How well do first-principles methods describe clinokurchatovite CaMgB2O5?

Volume: calculated: DFT-HSE06 10.24 Å³/atom; DFT-r2SCAN 10.16 Å³/atom | expt.: 10.21 Å³/atom (diffraction); 10.32 Å³/atom (diffraction)